Compound  Symmetry  System  Functional  Average volume per atom [Å^3/atom]  experimental value
W3MoSe2Te6  Pm  +0.5% biaxial strain in the (001) plane  PBE+D3(BJ)  23.6  -
1T-SnSe2  P-3m1  -  PBE+D3(BJ)  25.6  volume = 25.74 Å³/atom (diffraction)
Be2RuPt  P4/mmm  at 6 GPa  r2SCAN+rVV10  10.6  -
GeO2 (germania)  I4_1/amd  -  PBE  11.2  GeO2 (P42/mnm): volume = 9.22 Å³/atom (diffraction)
Mn  Fm-3m  -  PBE  10.7  Mn (I-43m): volume = 12.21 Å³/atom (298 K, diffraction)
Ge1 Si1 Ti2  C2/m  -  LDA  14.5  -
S1 Se1 Zn2  P3m1  -  LDA  20.1  -
Mg2TiGeO6  R3  -1.6% biaxial strain in the (10-10) plane  rigid-ion Morse (force field)  10.0  -